Simulation summary

Compound, Symmetry, System, experimental value, Functional, Remark, Result
tetragonal In₅Ti₂, P4/mbm, "Nb at the In position (site 2 of 2), 5% Nb-doped", -, r2SCAN+SOC, -, electronic DOS in a window of about ±0.4 eV centered on the Fermi energy 0.667 states/eV per atom
orthorhombic Al₂Cu₄NiTi, Pmmm, "+1% biaxial strain in the (010) plane, {100} in the parent tetragonal cell", -, DFT (r2SCAN), -, electronic DOS in a window of about ±0.4 eV centered on the Fermi energy 0.543 states/eV per atom
hexagonal SnPdZr, P6₃/mmc, "neutral Pd antisite on the Sn site, simulation box of 36 atoms", -, DFT-PBEsol, -, electronic DOS in a window of about ±0.4 eV centered on the Fermi energy 0.549 states/eV per atom
trigonal Al₃NiY₃Ge₂, P31m, "neutral vacant Y site, simulation box of 27 atoms", -, AM05, -, electronic DOS in a window of about ±0.4 eV centered on the Fermi energy 0.419 states/eV per atom
Hf5Te4, I4/m, "Sn substituting for Hf (13-fold site), 1 in 15", -, r2SCAN+rVV10+SOC, -, electronic DOS in a window of about ±0.4 eV centered on the Fermi energy 0.507 states/eV per atom
trirutile V₂WO₆, -, -, "ordered moment 0.9 μB (for V, neutron powder diffraction)", vdW-DF2, -, electronic DOS in a window of about ±0.4 eV centered on the Fermi energy 0.480 states/eV per atom; spin polarization near the Fermi level 88.67 %; maximum spin magnetic moment on a single atom 1.703 Bohr magnetons
hexagonal Zr₄C₂AsSe, P6̄m2, -, -, DFT (LDA), -, electronic DOS in a window of about ±0.4 eV centered on the Fermi energy 0.405 states/eV per atom
tetragonal Re₄YSi₂, P4₂/mnm, "Pb at the Si position, site fraction 1/8", -, DFT (r2SCAN), -, electronic DOS in a window of about ±0.4 eV centered on the Fermi energy 0.439 states/eV per atom
TiRhCoIn, I-4m2, "Ni substituting for Co, 1 in 8", -, vdW-DF2, -, electronic DOS in a window of about ±0.4 eV centered on the Fermi energy 0.700 states/eV per atom; spin polarization near the Fermi level 7.09 %; total spin magnetic moment of the cell 1.988 Bohr magnetons; maximum spin magnetic moment on a single atom 0.983 Bohr magnetons
tetragonal MnCrAs, P4/nmm, "Ti at the Mn position, site fraction 1/8", -, DFT (r2SCAN), -, electronic DOS in a window of about ±0.4 eV centered on the Fermi energy 0.648 states/eV per atom; spin polarization near the Fermi level -7.16 %; total spin magnetic moment of the cell 1.903 Bohr magnetons; maximum spin magnetic moment on a single atom 3.530 Bohr magnetons
body-centered cubic gold, -, -, -, optB88-vdW, doubtful, electronic DOS in a window of about ±0.4 eV centered on the Fermi energy 0.299 states/eV per atom
cubic IrRuZrSc, F4̄3m, "Hf at the Sc position, site fraction 1/8", -, BLYP, -, electronic DOS in a window of about ±0.4 eV centered on the Fermi energy 0.467 states/eV per atom
orthorhombic Ir₂La₅Sb, Fmmm, -, -, hybrid DFT (HSE06), -, electronic DOS in a window of about ±0.4 eV centered on the Fermi energy 0.722 states/eV per atom
triclinic Ga₂Au₈Mg, P1̄, "neutral Mg antisite on the Ga site, simulation box of 33 atoms", -, DFT (r2SCAN), -, electronic DOS in a window of about ±0.4 eV centered on the Fermi energy 0.239 states/eV per atom
monoclinic Zn₄Pt₄La₃, C2/m, "Ni at the Zn position, site fraction 1/12", -, DFT-PBEsol, -, electronic DOS in a window of about ±0.4 eV centered on the Fermi energy 0.532 states/eV per atom
rhombohedral Pd₂Sc₃, R3̄, -, -, r2SCAN-L, -, electronic DOS in a window of about ±0.4 eV centered on the Fermi energy 1.091 states/eV per atom
orthorhombic RuTi₂HfO₈, Pmmm, "Zr at the Ti position (site 2 of 2), site fraction 1/6", -, hybrid DFT (HSE06), not the ground state, electronic DOS in a window of about ±0.4 eV centered on the Fermi energy 0.001 states/eV per atom; total spin magnetic moment of the cell 6 Bohr magnetons; maximum spin magnetic moment on a single atom 1.335 Bohr magnetons
hexagonal Ir₃Mo, P6₃/mmc, "Ag at the Ir position, site fraction 1/18", -, HISS, -, electronic DOS in a window of about ±0.4 eV centered on the Fermi energy 0.448 states/eV per atom
InTe, Fm-3m, "Bi substituting for In, 1 in 16", -, HSE12s, -, electronic DOS in a window of about ±0.4 eV centered on the Fermi energy 0.406 states/eV per atom
cubic Bi₄InBa, F4̄3m, "Sb at the Bi position, 25% Sb-doped", -, hybrid DFT (HSE06), -, electronic DOS in a window of about ±0.4 eV centered on the Fermi energy 0.393 states/eV per atom
tetragonal NiRu₂B₂, P4/mbm, "neutral interstitial H, simulation box of 40 atoms", -, SG4, -, electronic DOS in a window of about ±0.4 eV centered on the Fermi energy 0.637 states/eV per atom
cubic AlIrTcTa, F4̄3m, -, -, DFT (r2SCAN), -, electronic DOS in a window of about ±0.4 eV centered on the Fermi energy 0.045 states/eV per atom
cubic NiTa₃, Pm3̄n, "Hf at the Ta position, site fraction 1/24", -, hybrid DFT (HSE06), -, electronic DOS in a window of about ±0.4 eV centered on the Fermi energy 0.689 states/eV per atom
tetragonal Al₂ZnNi₂, P4/mbm, "neutral Ni antisite on the Zn site, simulation box of 30 atoms", -, DFT-PBEsol, -, electronic DOS in a window of about ±0.4 eV centered on the Fermi energy 0.327 states/eV per atom